Computed values

PBEsol run on Fe2MnNiB4 (space group Pm), 1 + 1 superlattice finished: density of states N(E) averaged over approximately EF ± 0.4 eV = 0.584 states/eV per atom, spin polarization around the Fermi energy = -37.15 %, maximum local spin moment = 1.437 Bohr magnetons
PET-MAD-S 1.6 (machine-learned potential) run on SrTiO3 (space group P4mm, no. 99) finished: average volume per atom = 11.9 Å3/atom [measured: SrTiO3 (Pm-3m): volume 11.85 Å³/atom (diffraction)]
r2SCAN run on LaYLuAlO6 (space group R3, no. 146), (2,2) superlattice finished: formation enthalpy = -3.57 eV/atom
r2SCAN run on CoCuAlAs (space group Pmn21, no. 31) finished: density of states N(E) averaged over approximately EF ± 0.4 eV = 0.419 states/eV per atom
r2SCAN+D3(BJ) run on PbI2, two-dimensional (2D) nanosheet, two stacked monolayers, same orientation, iodine above deeper-lying iodine finished: lattice parameter a = 4.579 angstrom, mean distance to the closest neighbouring atom = 3.244 angstrom, out-of-plane distance between the outermost atoms = 10.88 angstrom, interlayer separation d (center to center) = 7.122 angstrom
Stillinger-Weber (force field) run on Cd2STe (space group P3m1, no. 156) finished: average volume per atom = 29.1 Å3/atom
HSE03 run on Sb2SSeTe, two-dimensional (2D) nanosheet, parallel bilayer, Te-on-Sb stacking (remark: doubtful) finished: ionization potential (IP) = 6.01 eV
SevenNet-0 (machine-learned potential) run on Nb2AsP (space group Imm2, no. 44) finished: formation enthalpy = -0.78 eV/atom
PBE+D3(BJ) run on GaSe, two-dimensional (2D) nanosheet, bilayer, 0° twist, Se at the hollow site finished: calculated min. direct gap = 1.553 eV
SCAN run on CaPbSn2F4I4 (space group P4mm), 2 + 2 superlattice (remark: doubtful: it includes the strain energy of another functional's geometry) finished: formation enthalpy = -1.91 eV/atom
PBEsol run on CoPd (space group P-6m2, no. 187), (3,3) superlattice finished: density of states N(E) averaged over approximately EF ± 0.4 eV = 1.088 states/eV per atom, spin polarization around the Fermi energy = -48.51 %, maximum local spin moment = 1.823 Bohr magnetons, direction-averaged ωp = 5.792 eV, ħω_p,ab = 6.343 eV, c-axis Drude plasma frequency = 4.491 eV [measured: Co0.5Pd0.5 (alloy, Fm-3m): ordered moment 1.97 μB (for Co, magnetic diffuse neutron scattering)]
HSE06 run on WTe2, two-dimensional (2D) nanosheet, bilayer, 180° twist, Te on top of Te finished: calculated VBM–CBM gap = 1.62 eV
r2SCAN+rVV10 run on MoTe2, sheet, two layers, parallel, Te over Te finished: lattice parameter a = 3.542 angstrom, mean distance to the closest neighbouring atom = 2.723 angstrom, out-of-plane distance between the outermost atoms = 11.46 angstrom, interlayer separation d (center to center) = 7.864 angstrom
PBEsol run on ZrTi (space group P-3m1), 2 + 2 superlattice finished: average volume per atom = 19.5 Å3/atom
PBEsol run on CsSnIClBr (space group Pmmm, no. 47), (1,1) superlattice (remark: doubtful: the gap is so narrow that the bands may be inverted) finished: reciprocal of the direction-averaged inverse hole effective mass = 0.043 m_0
LDA run on AlVSe4 (space group P2/m, no. 10) (remark: doubtful: it includes the strain energy of another functional's geometry) finished: formation enthalpy = -0.62 eV/atom